Calculated properties

| Compound | Symmetry | System | Method | Remark | Result | observed |
|---|---|---|---|---|---|---|
| rhombohedral Ni7W6 | R-3m | - | MEAM (force field) | without LO-TO splitting | highest-frequency Γ mode without LO–TO splitting 1623 cm^-1 | - |
| tetragonal CaBaO2 | P4/nmm | - | HSE06 | - | computed E_g 3.59 eV | - |
| C3HClTe3 | P21/c | at 2 GPa | LDA | - | effective mass of electrons 0.82 m0 | - |
| cubic Cu4Co8Nb3Hf | Pm-3m | - | PBEsol | - | enthalpy of formation -0.09 eV/atom | - |
| monoclinic Cd2As3I | C2/c | (010) biaxial strain, ε = +2% | r²SCAN | - | mean atomic volume 27.9 Å³ per atom | unstrained Cd2As3I (C2/c): volume 26.35 Å³/atom (diffraction) |
| tetragonal Al4NiY2Ge2 | I4/mmm | (110) biaxial strain, ε = -1.2% | r²SCAN | - | (110) out-of-plane strain 0.563 % | - |
| TiMoGe | Pnma | at 7.5 GPa | PBEsol | - | mean atomic volume 14.9 Å³ per atom | - |
| orthorhombic Al4AgMn3 | Pmmm | - | PET-OMat-S (machine-learned potential) | - | enthalpy of formation -0.17 eV/atom | - |